First-principles data

Formula, Space group, Case, lab value, Functional, Remark, Result
anatase titanium(IV) oxide, -, under an applied pressure of 6 GPa, "TiO2 (anatase, I41/amd) at ambient pressure: smallest direct gap 3.98 eV (experiment quoted from earlier work)", GGA-PBE, -, calculated lowest direct band-gap energy E_dir 2.508 eV
ScBCO, -, two-dimensional structure, -, GGA-PBEsol, -, hole conductivity effective mass (directional harmonic mean) 0.398 m0
Hf₃Ge₂, No. 127, -3% isotropic strain within the (110) plane, -, CHGNet 0.3.0 (machine-learned potential), -, cell volume per atom 18.6 Å^3/atom
HfTi3O8, Immm, +0.75% biaxial strain in the (001) plane, -, GGA-PBEsol, -, maximum distance from O to its first-shell neighbors 2.067 Å; perpendicular strain ε⊥ along the (001) normal -0.254 %
ordered Ga₀.₂₅Al₀.₇₅N, No. 215, under an applied pressure of 16 GPa, -, PBEsol+D3, -, cell volume per atom 9.9 Å^3/atom
zinc-blende gallium(III) antimonide, -, +4.5% isotropic strain within the (001) plane, "GaSb (F-43m): highest zone-centre phonon 226 cm⁻¹ (by Raman scattering, on a bulk sample)", GGA-PBEsol, without LO-TO splitting, highest-frequency Γ mode without LO–TO splitting 208 cm-1
LaLuAl₂O₆, No. 155, +2.4% isotropic strain within the (0001) plane, -, GGA-PBEsol, -, calculated VBM–CBM gap 4.61 eV
trisodium antimonide, No. 25, under an applied pressure of 1 GPa, -, r²SCAN, doubtful, density of states N(E) averaged over approximately EF ± 0.2 eV 0.201 states/eV per atom; mean Fermi speed 7.321 10⁵ m/s
cesium trichlorotitanate(III), No. 194, -, -, r²SCAN, doubtful, net magnetization 0.40 μB per atom
Ti2GeO6, C222, -, -, GGA-PBE, -, calculated lowest direct band-gap energy E_dir 3.669 eV
SiCO₄, No. 3, +4.5% isotropic strain within the (001) plane, -, SevenNet-0 (machine-learned potential), without LO-TO splitting, highest-frequency Γ mode without LO–TO splitting 1210 cm-1
ZrVO₄, No. 26, -, -, GGA-PBEsol, -, density of states N(E) averaged over approximately EF ± 0.4 eV 0.230 states/eV per atom; spin polarization around the Fermi energy 76.07 %; maximum local spin moment 0.724 μ_B
MnTe, P63/mmc, -0.5% biaxial strain in the (0001) plane, "MnTe (P63/mmc): ordered moment 4.62 μB (for Mn, at 2 K, by neutron diffraction, on a single crystal)", r²SCAN, doubtful: the result may owe much to the strain of another method's geometry, maximum local spin moment 4.097 μ_B
Ga₅AlN₆, No. 156, +1.2% isotropic strain within the (0001) plane, -, HSE06@PBE, -, calculated lowest direct band-gap energy E_dir 3.357 eV
tantalum(IV) carbide, No. 194, under an applied pressure of 3 GPa, "TaC (fcc, Fm-3m) at ambient pressure: density 14.5 g/cm³", GGA-PBEsol, -, ρ 12.55 g cm⁻³; average distance from each atom to its closest neighbor 2.123 Å; closest interatomic contact involving tantalum 2.123 Å
ZrOHCl, No. 25, -, -, GGA-PBE, -, cell parameter a 3.088 Å; b-axis lattice constant 3.326 Å; cell parameter along the c axis 5.577 Å; ρ 4.165 g cm⁻³; average distance from each atom to its closest neighbor 1.701 Å
O3-NaRhO₂, No. 166, "+1.5% equibiaxial strain in (0001), other strain components zero", -, PET-OMat-S (machine-learned potential), -, E_strained − E_unstrained 5.202 meV per atom; average in-plane stress (tensile positive) 4.830 GPa
SnSSe, P63mc, +1.6% biaxial strain in the (0001) plane, -, PBE+D3(BJ), -, calculated lowest direct band-gap energy E_dir 0.871 eV
CdRuP₂, No. 160, -, -, r²SCAN, -, density of states N(E) averaged over approximately EF ± 0.2 eV 0.796 states/eV per atom; mean Fermi speed 3.738 10⁵ m/s
m-zirconium(IV) oxide, -, -1% isotropic strain within the (010) plane, -, GGA-PBE, doubtful, hole conductivity effective mass (directional harmonic mean) 2.829 m0
Pb4Mg4S7Se, Cm, +1% biaxial strain in the (100) plane, -, HSE06@PBE, -, calculated VBM–CBM gap 1.91 eV
ordered Zn₀.₇₅Cd₀.₂₅Te, No. 215, -, -, PET-MAD-S 1.6 (machine-learned potential), -, bulk modulus 44 GPa
AgNiAsCl, No. 160, -, -, GGA-PBEsol, -, E_f -0.14 eV per atom
ordered Na₀.₅Li₀.₅S, No. 194, "under uniaxial strain of +1.6% in the [1-100] direction, other dimensions fixed", -, RPBE, doubtful: the differences between the cells may be largely numerical noise or rounding, hole conductivity effective mass (directional harmonic mean) 0.810 m0